Cd2As2O5 [P-3m1] by DFT (LDA) -> calculated band gap Eg 0.00 eV
W3NbS8 [P-6m2], -3% biaxial strain in the (0001) plane by GFN1-xTB (tight binding) -> calculated band gap Eg 0.00 eV
ordered Na0.5Li0.5AsF6 [R-3m], at 3 GPa by DFT-PBE -> calculated band gap Eg 4.99 eV
AgCaAs [P6_3/mmc], on the lattice of CaAuAs by DFT-HSE06 -> calculated band gap Eg 0.43 eV
Al2ScN3 [P6_3mc], +3.38% shear strain between [1-100] and [11-20] by HSEsol -> calculated band gap Eg 4.47 eV
Ba2CaMoO6 [Fm-3m] by GW (G0W0@PBEsol) -> calculated band gap Eg 3.65 eV
TiO2 [P6_222] by DFT-PBEsol -> calculated band gap Eg 3.39 eV; vs lab value: TiO2 (anatase, I41/amd): band gap 3.2 eV
YLaMgO4 [I4mm] by HSE06@PBE -> calculated band gap Eg 4.52 eV
GaPt8Sc2Sb [R3m] by DFT-PBE -> calculated band gap Eg 0.00 eV
ordered Sn0.25Si0.75 [P-4m2], +2.25% uniaxial strain along [110], other dimensions held by HSE06@PBE -> calculated band gap Eg 0.76 eV
NbSiC2 [P3m1], +2% uniaxial strain along [11-20] by DFT-PBE -> calculated band gap Eg 0.00 eV
Ca2Ge [P6_3/mmc] by PW91 -> calculated band gap Eg 0.00 eV
cubic SrTiO3 [Pm-3m] by DFT-HSE06 -> calculated band gap Eg 3.34 eV; vs lab value: band gap 3.2 eV (powder, photoelectrochemical photocurrent spectrum)
Sc2BN3 [P6_3mc] by TASK -> calculated band gap Eg 2.83 eV
AgNaBr2 [P4/mmm], on the lattice of NaAgCl2 by GW (G0W0@PBEsol) -> calculated band gap Eg 2.11 eV
ordered Ge0.75Si0.25 [C2/m], +3% uniaxial strain along [001] by DFT (LDA) -> calculated band gap Eg 0.00 eV